Calculations on NiAg₂F₅ in #15 with r2SCAN meta-GGA yield a magnetic moment per atom of 0.00 Bohr magnetons per atom.
Calculations on ordered In₀.₂Al₀.₈Sb in #8 with revPBE (remark: doubtful: it includes the strain energy of another functional's geometry) yield a formation energy of -0.18 eV/atom.
Calculations on TiSrO₃ in #38 (+1.5% axial strain in the [001] direction) with PET-MAD-S 1.6 (machine-learned potential) yield a mean atomic volume of 12.1 Å³ per atom. As measured, unstrained TiSrO3 (Pm-3m) has a volume of 11.91 Å³/atom (diffraction).
Calculations on Bi3Te2S in P-3m1 with PBE+D3(BJ) yield a C44 of 32.12 GPa.